First-principles data

Formula	Symmetry	experiment	Method	Mean atomic volume [A^3/atom]
W$_{2}$RhCo	I4/mmm	-	GGA-PBEsol	13.6
1T-NbTe$_{2}$	-	NbTe2 (C2/m): volume = 26.20 Å³/atom (diffraction)	rev-vdW-DF2	27.8
BaCaIn2N2	Imma	-	PET-OMAD-S (machine-learned potential)	20.8
BaCu$_{2}$TiS$_{3}$Se	P1	-	r2SCAN+D3(BJ)-ATM	23.1